Computed values

compound & space group & case & method & remark & result & measured \\
\hline
ordered Sn$_{0.5}$Ge$_{0.5}$ & No. 186 & - & GGA-PBEsol & - & isotropic shear modulus μ (Hill approximation) 31.37 GPa; polycrystalline Young's modulus (Hill) 78.61 GPa; single-crystal elastic constant C11 98.60 GPa; single-crystal elastic constant C12 35.63 GPa; single-crystal elastic constant C13 22.78 GPa; single-crystal elastic constant C33 117.9 GPa & - \\
t-ZrO$_2$ & - & -0.8% (001) biaxial strain & rigid-ion Morse (force field) & doubtful & cell volume per atom 10.9 Å³ per atom & unstrained ZrO2 (P42/nmc): volume 11.13 Å³/atom (diffraction) \\
hcp Ag & P63/mmc & - & GGA-PBE & - & cell volume per atom 17.8 Å³ per atom & volume 17.81 Å³/atom (diffraction) \\
Ge$_2$Sc$_2$Te$_5$ & No. 164 & P$\bar{3}$m1 ordered phase, 0% dissimilar pairs & PET-OMat-S (machine-learned potential) & doubtful: it includes the strain energy of another functional's geometry & E$_{form}$ -0.60 eV/atom & - \\
CdSnS$_2$ & No. 187 & - & rev-vdW-DF2 & - & theoretical density 3.971 g cm⁻³; average distance from each atom to its closest neighbor 2.565 Å; unit-cell edge length a 4.101 Å; c lattice constant 16.95 Å; ⟨d⟩ from the Cd site to its 3 NNs 2.434 Å & - \\
ordered WS$_{1.5}$Se$_{0.5}$ & - & 2D slab, +1% in-plane biaxial strain & Stillinger-Weber (force field) & - & E$_{strained}$ − E$_{unstrained}$ 2.761 meV per atom; mean normal membrane stress (tension positive) 1.481 N/m & - \\
TaY$_3$O$_7$ & No. 20 & +3% (001) biaxial strain & GGA-PBEsol & - & maximum first-shell bond length around tantalum 2.066 Å; (001) out-of-plane strain -1.958 % & - \\
beta-V$_2$Mn$_2$O$_7$ & No. 12 & +1% (100) biaxial strain & r2SCAN meta-GGA & - & net spin moment 0.91 μB per atom & - \\
ordered CdS$_{0.5}$Se$_{0.5}$ & No. 12 & +1.5% (100) biaxial strain & PET-OMat-S (machine-learned potential) & - & E$_{strained}$ − E$_{unstrained}$ 2.723 meV per atom; mean in-plane stress (negative in compression) 1.266 GPa & - \\
AlScInAs$_3$ & No. 44 & - & PET-OMAD-S (machine-learned potential) & - & compression modulus 61 GPa & - \\
ordered Ta$_{0.5}$Nb$_{0.5}$C & No. 166 & +1.5% (0001) biaxial strain & r²SCAN+D3(BJ) & - & cell volume per atom 11.3 Å³ per atom & - \\
InB$_5$N$_4$P$_2$ & No. 38 & pressurized to 4.5 GPa & GFN1-xTB (tight binding) & doubtful: it relaxed to a cell whose proportions differ from the given one's by over 8% & density of states N(E) averaged over approximately E$_F$ ± 0.4 eV 0.137 states/eV per atom & - \\
ordered Zr$_{0.5}$Ti$_{0.5}$Si & No. 31 & (001) biaxial strain, ε$_∥$ = +2.4%, ε$_⊥$ = 0 & GGA-PBE & - & average distance from each atom to its closest neighbor 2.586 Å; shortest bond length from Si to its first coordination sphere 2.488 Å; maximum first-shell bond length around silicon 2.984 Å & - \\
MgGeO2 & P4mm & - & DFT-LDA & - & effective mass of electrons 0.56 m₀ & - \\
BiLi$_2$Cl$_5$ & No. 87 & - & DFT-LDA & - & unit-cell edge length a 8.142 Å; c lattice constant 5.470 Å; theoretical density 3.665 g cm⁻³; average distance from each atom to its closest neighbor 2.393 Å & - \\
Ni$_3$Fe$_3$Si$_2$ & No. 47 & +2% (100) biaxial strain & GGA-PBEsol & - & density of states N(E) averaged over approximately E$_F$ ± 0.2 eV 0.653 states/eV per atom; spin polarization near E$_F$ -49.33 %; max. atomic spin moment m$_s$ 2.268 Bohr magnetons & - \\